Calculated properties

At the r²SCAN level, the (010) surface of Cd3Se2Te [Cc] (11.4 Å film) shows a valence band maximum below the vacuum level of 5.78 eV.

According to vdW-DF-C09, tetragonal Cu2P [P4/nmm] has a theoretical Eg of 0.00 eV.

At the HSE06+D3 level, monoclinic ruthenium diselenide (RuSe2) [C2/m] shows an average volume per atom of 20.0 Å3/atom. Experimentally, RuSe2 (Pa-3) has a volume of 17.42 Å³/atom (diffraction).

At the HSE06 level, the (11-20) rhombohedral Sr2PdZn surface [R3m] (4.4 Å thick) shows a theoretical Eg of 0.00 eV.

At the r²SCAN level, a neutral Sb vacancy (site 3 of 4) in SnGeSb4Te8 [Pm] (28-atom cell, from the pure elements) (remark: doubtful: it includes the strain energy of another functional's geometry) shows a formation energy of 0.80 eV.

At the PBEsol level, monoclinic Cu5CoPt2Ni6 [Cm] shows a net spin moment of 0.36 μ_B/atom.

According to LDA, carbon replacing fluorine (CF) (2-fold site) in tetragonal CaAg5F8 [I-4] (1 in every 16 substituted) (remark: doubtful: it includes the strain energy of another functional's geometry) has a substitutional energy of 4.53 eV.

According to HISS, hafnium replacing titanium (HfTi) in hexagonal ZrTi6Sb6 [P6/mmm] (1 in every 12 substituted) has a DOS near EF (about ±0.4 eV) of 0.303 states/eV per atom.

According to HSE06, a neutral Co vacancy in CoNi2AgAl4 [P4/mmm] (32-atom cell) (remark: doubtful) has a total spin magnetic moment of the cell of 5.463 μB.

At the MACE-MPA-0+D3(BJ) (machine-learned potential) level, magnesium replacing antimony (MgSb) in rhombohedral Sb2Se2Te [R-3m] (1 in every 14 substituted) shows a substitutional energy of -1.64 eV.

According to r²SCAN, monoclinic HfTaNb4B8 [C2/m] has an E_form of -0.88 eV per atom.

According to GAM, cubic Fr2NaAsBr6 [Fm-3m] has an orientationally averaged effective hole mass (harmonic average) of 1.922 m_e.

At the rVV10 level, monoclinic ordered Al0.5Ga0.5SI [Pc] shows a K0 of 21 GPa.

According to HSE06, the (11-20) hexagonal KZnP surface [P-6m2] (8.1 Å thick) has a surface energy of 0.52 J/m2.

At the r²SCAN level, orthorhombic Cr2MoCo5 [Cmmm] shows a density of 9.358 g cm⁻³, a ⟨dNN⟩ of 2.424 angstrom, a lattice constant a of 7.079 angstrom, a cell parameter along the b axis of 7.142 angstrom, a lattice parameter c of 3.472 angstrom and an average nearest-neighbor distance around Cr (CN = 12) of 2.496 angstrom.

At the r²SCAN level, tungsten replacing molybdenum (WMo) (next to 4 S and 2 Te) in a sheet of ordered MoS1.5Te0.5 (1 in every 12 substituted) (remark: doubtful) shows a valence band maximum below the vacuum level of 6.14 eV.

According to r²SCAN, gallium replacing lead (GaPb) (6-fold site) in orthorhombic ordered PbS0.5Te0.5 [Pmc2_1] (1 in every 16 substituted) has a substitutional energy of 0.76 eV.

According to r²SCAN, Mo3Al8 [C2/m] has a minimum nearest-neighbour distance of 2.543 angstrom.

At the PBEsol level, tetragonal Sr2TeH2 [I4/mmm] shows an average volume per atom of 21.7 Å3/atom.

At the PBEsol level, the (11-20) trigonal YScCu2Ga2 surface [P-3m1] (8.5 Å thick) shows a work function Φ of 4.20 eV.

According to r²SCAN+D3(BJ)-ATM, the (11-20) surface of MgCdS2 [R3m] (10.2 Å film) has a valence band maximum below the vacuum level of 6.31 eV.

At the PBEsol level, a (100) film of Co2Pd2Ni5 (thickness ≈ 10 Å, indices referred to the ordered cell, Mn substituted for the outermost Co) shows a work function Φ of 4.13 eV.

At the HSE06 level, a neutral oxygen monovacancy (VO) in orthorhombic ZnInNO [Pca2_1] (32-atom supercell, elemental reference states) (remark: doubtful: it includes the strain energy of another functional's geometry) shows a formation energy of 3.98 eV.

According to HSE06, zinc replacing silver (ZnAg) in hexagonal Au3Ag2In3 [P6_3/mcm] (1 in every 8 substituted) has a substitutional energy of -0.05 eV.

According to r²SCAN, Cd substituting for Pd in Hf4PdGa [P4/mcc] (1 in 4) has a substitutional energy of 1.98 eV.

According to rSCAN, orthorhombic BeSiAs2 [Pmn2_1] (remark: doubtful) has an orientationally averaged effective hole mass (harmonic average) of 0.409 m_e.

At the r²SCAN level, bismuth replacing tellurium (BiTe) (site 1 of 5) in trigonal ordered Hf0.75Zr0.25Se0.75Te1.25 [P3m1] (1 in every 20 substituted) (remark: doubtful: it includes the strain energy of another functional's geometry) shows a substitutional energy of 1.75 eV.

At the PBEsol level, germanium replacing arsenic (GeAs) (5-fold site) in tetragonal ordered SrPd2P0.5As1.5 [P-4m2] (1 in every 12 substituted) shows a DOS near EF (about ±0.4 eV) of 0.481 states/eV per atom.

According to r²SCAN, the (010) surface of V3C2 [Cmcm] (18.6 Å film) has a ⟨dNN⟩ of 1.985 angstrom, a film thickness (nucleus to nucleus) of 17.70 angstrom and a minimum nearest-neighbour distance of 1.916 angstrom.

At the r²SCAN level, monoclinic YPdAuZn5 [C2/m] shows a DOS near EF (about ±0.4 eV) of 0.344 states/eV per atom.

At the r²SCAN level, the (100) monoclinic RbAgHgTe2 surface [C2/m] (13.7 Å thick) shows a ⟨dNN⟩ of 2.953 angstrom, a film thickness (nucleus to nucleus) of 11.20 angstrom and a minimum nearest-neighbour distance of 2.761 angstrom.

At the rev-vdW-DF2 level, L12 TiRh3 shows a DOS near EF (about ±0.4 eV) of 0.874 states/eV per atom.